formula, symmetry, method, electronic band gap at the HSE06 level [eV], observed
Eu(OH)2·H2O, Pmc2_1, HSE06 hybrid DFT, 1.84, -
Cs4 Ni2 O9 Ti2, C2, HSE06 hybrid DFT, 1.93, -
RbAgFeF6, Pmmm, HSE06 hybrid DFT, 1.50, -
Ge3 Mn5 N8, P-4, HSE06 hybrid DFT, 0.00, -
Na3CuFe2O6, P-3m1, HSE06 hybrid DFT, 1.92, -
Cr1 O5 Ru1 Sr2, I4mm, HSE06 hybrid DFT, 0.35, -
titanium(III) oxyfluoride (TiOF), I4_1md, HSE06 hybrid DFT, 1.97, -
Cu1 P2 Y1 Zn1, P3m1, HSE06 hybrid DFT, 0.49, -
As2 Ge1 Te4, R-3m, HSE06 hybrid DFT, 0.45, -
EuZnF4, I41/a, HSE06 hybrid DFT, 1.43, -
CrTiO3, Cc, HSE06 hybrid DFT, 1.80, -
bismuth cobaltite (BiCoO3), Pcca, HSE06 hybrid DFT, 2.20, "BiCoO3 (tetragonal perovskite, P4mm): band gap 1.7 eV (powder, soft X-ray emission and absorption)"
cesium nickel trichloride (CsNiCl3), P6_3/mmc, HSE06 hybrid DFT, 4.50, "optical gap 3.51 eV (powder, diffuse reflectance)"
Fe10 O17 Rb4, P1, HSE06 hybrid DFT, 2.89, -
Cs3Mn4Sb2Cl17, P-3m1, HSE06 hybrid DFT, 2.73, -
Lu3NiO6, Cmc21, HSE06 hybrid DFT, 2.74, -
Ac2NiCoO6, R-3, HSE06 hybrid DFT, 0.76, -
ferrous oxide (FeO), C2/c, HSE06 hybrid DFT, 2.25, -
Ag3Cr2F12, P-31m, HSE06 hybrid DFT, 1.88, -
Co2 F6 Rb1, F-43m, HSE06 hybrid DFT, 0.62, -
Mn2SnSe4, Cmmm, HSE06 hybrid DFT, 0.55, -
Cl6 Co1 Ru1, R3, HSE06 hybrid DFT, 1.43, -
Mn1 O5 Sr4, P3m1, HSE06 hybrid DFT, 0.94, -
Cr1 Ge1 O4, I4_1/a, HSE06 hybrid DFT, 1.51, -
Co1 I6 Th1, R3, HSE06 hybrid DFT, 2.95, -
LiTi2Cl6, R3, HSE06 hybrid DFT, 1.53, -
beta-V2O5, P21/m, HSE06 hybrid DFT, 2.90, V2O5 (Pmmn): band gap 2.24 eV (single crystal)
Sr2Fe2O5, Pmmm, HSE06 hybrid DFT, 0.00, "Sr2Fe2O5 (Ima2): band gap 2.0 eV (film, optical transmission edge)"
LiOsWO6, P42nm, HSE06 hybrid DFT, 1.86, -
Cl6 Cu1 W1, R3, HSE06 hybrid DFT, 1.01, -
Ba2 Ni1 O6 Tc1, P6_3mc, HSE06 hybrid DFT, 1.36, -
Bi1 O6 Ru1 Tc1, P-31c, HSE06 hybrid DFT, 0.95, -